With DFT-PBEsol, we obtain for MnGaP2O8 (C2) a magnetic moment of 0.3 μB per atom. With DFT (LDA), we obtain for the scandium manganese ruthenium silicide Sc2Mn3RuSi4 (C222) a magnetic moment of 0.7 μB per atom. Calculations on intermetallic Fe2In3 (P-3m1) with HSEsol yield a magnetic moment of 1.0 μB per atom. With DFT-r2SCAN, we obtain for the europium iridium germanide EuIr2Ge2 (I4/mmm) a magnetic moment of 1.4 μB per atom. With DFT-HSE06, we obtain for the calcium platinum manganese silicide CaPtMnSi2 (I-4m2) a magnetic moment of 0.8 μB per atom. With DFT-HSE06, we obtain for intermetallic FeRh2In (P4/mmm) (9 GPa) a magnetic moment of 1.3 μB per atom. With DFT-HSE06, we obtain for the barium strontium ruthenium oxide Ba2SrRuO6 (I4/m) (biaxially strained by -1% in the (001) plane) (remark: not the ground state) a magnetic moment of 0.2 μB per atom. With v2-sregTM, we obtain for SrNi (P63/mmc) (on the lattice of BaNi) a magnetic moment of 0.2 μB per atom. With DFT-HSE06, we obtain for SnZrFeLiO6 (R3) (remark: not the ground state) a magnetic moment of 0.5 μB per atom. With r2SCAN+rVV10, we obtain for the barium lanthanum ruthenium oxide Ba2LaRuO6 (R-3) (biaxially strained by +1.5% in the (0001) plane) (remark: not the ground state) a magnetic moment of 0.3 μB per atom. With DFT-HSE06, we obtain for the silver copper fluoride AgCuF6 (R-3) (biaxially strained by -1.2% in the (11-20) plane) a magnetic moment of 0.0 μB per atom. Calculations on Co2LaSbAs (Fmm2) with r2SCAN+rVV10 yield a magnetic moment of 0.4 μB per atom. Calculations on intermetallic CrPtPdCu (F222) with DFT-HSE06 yield a magnetic moment of 0.8 μB per atom. With LDA (VWN), we obtain for L10 NiPt (P4/mmm) a magnetic moment of 0.4 μB per atom. Measurements on NiPt (disordered, Fm-3m) find a saturation moment per atom of 0.25 μB (disordered, vibrating sample magnetometer). With DFT-PBEsol, we obtain for intermetallic VFeCoGa (F-43m) (biaxially strained by -0.8% in the (001) plane) a magnetic moment of 0.2 μB per atom. With DFT (LDA), we obtain for VSTe (P3m1) (on the lattice of SnSTe) a magnetic moment of 0.4 μB per atom. Calculations on CrFeCoSn (F-43m) with DFT-HSE06 yield a magnetic moment of 2.2 μB per atom. Calculations on L12 Pd3Cr (applied [110]–[001] shear of +2.25%) with BLYP (remark: not the ground state) yield a magnetic moment of 0.8 μB per atom. With DFT (LDA), we obtain for the strontium manganese ruthenium phosphide SrMnRuP2 (I-4m2) (remark: not the ground state) a magnetic moment of 0.0 μB per atom. With DFT-r2SCAN, we obtain for intermetallic HfMnAu4 (C2/m) (applied [010]–[100] shear of +3%) a magnetic moment of 0.7 μB per atom. With DFT-HSE06, we obtain for inverse Heusler NiFe2Si a magnetic moment of 1.5 μB per atom. In experiments on it, the saturation moment per atom is 1.025 μB (inverse Heusler, Hg2CuTi type, SQUID magnetometry). With PBEsol+SOC, we obtain for the manganese cobalt germanide Mn2CoGe (F-43m) (remark: doubtful) a magnetic moment of 0.7 μB per atom. In experiments on it, the saturation moment per atom is 0.7475 μB (polycrystal, 5 K, SQUID). Calculations on ZrCoNiSi2 (I-4m2) (+1% uniaxial strain along [001]) with DFT (LDA) yield a magnetic moment of 0.1 μB per atom. With LDA (VWN), we obtain for TiAu2 (I4/mmm) (+2.4% biaxial strain in the (100) plane) a magnetic moment of 0.1 μB per atom. With DFT (LDA), we obtain for CoC2N2S2 (C2/m) a magnetic moment of 0.2 μB per atom. Calculations on intermetallic Ta5Co (P2/m) with DFT (LDA) yield a magnetic moment of 0.1 μB per atom. With AM05, we obtain for FeCo4Mn (P3m1) (remark: doubtful) a magnetic moment of 1.2 μB per atom. With DFT-HSE06, we obtain for intermetallic HfMnPdRh (F-43m) a magnetic moment of 1.2 μB per atom. Calculations on 1T-VTe2 with DFT-r2SCAN yield a magnetic moment of 0.4 μB per atom. Calculations on intermetallic MnPt5 (Cmmm) (biaxially strained by -1% in the (010) plane) with DFT-PBEsol yield a magnetic moment of 0.7 μB per atom. With DFT-r2SCAN, we obtain for InFeVBr6 (P312) (remark: not the ground state; doubtful: the run may have ended in a false, metastable or unconverged electronic or spin state) a magnetic moment of 0.7 μB per atom. Calculations on intermetallic Co2NiAl (P4/mmm) (-2% axial strain in the [110] direction) with DFT-PBEsol yield a magnetic moment of 0.7 μB per atom.